chalcopyrite CuInSe2 by DFT (r2SCAN) => volume 24.6 Å³/atom; vs expt.: volume = 24.29 Å³/atom (diffraction)
Ba2TbNbO6 (I4/m) by B3LYP => volume 15.6 Å³/atom; vs expt.: volume = 15.19 Å³/atom (diffraction)
Pb3Bi2S6 (Cmcm) by MS2 => volume 25.8 Å³/atom; vs expt.: volume = 25.89 Å³/atom (diffraction)
rhombohedral V2O3 by HSE06+D3 => volume 9.8 Å³/atom; vs expt.: volume = 9.88 Å³/atom (diffraction)
half-Heusler ErPdBi by AM05 => volume 23.8 Å³/atom
TiBr4 (Pa-3) by BLYP (remark: it relaxed far from the starting structure) => volume 219.5 Å³/atom; vs expt.: volume = 35.67 Å³/atom (diffraction)
Bi4Si3O12 (I-43d) by BLYP => volume 15.7 Å³/atom; vs expt.: volume = 14.38 Å³/atom (diffraction)
TiAu2 (I4/mmm) by r2SCAN+D3 => volume 16.6 Å³/atom; vs expt.: volume = 16.74 Å³/atom (diffraction)
AuCd-type MoPt by vdW-DF2 => volume 16.7 Å³/atom
spinel ZnCr2Se4 by RPBE => volume 22.0 Å³/atom
Tl2O (R-3m) by r2SCAN+D4 => volume 23.1 Å³/atom; vs expt.: volume = 22.51 Å³/atom (diffraction)
hexagonal YSi2 by B3LYP => volume 19.8 Å³/atom; vs expt.: volume = 17.71 Å³/atom (diffraction)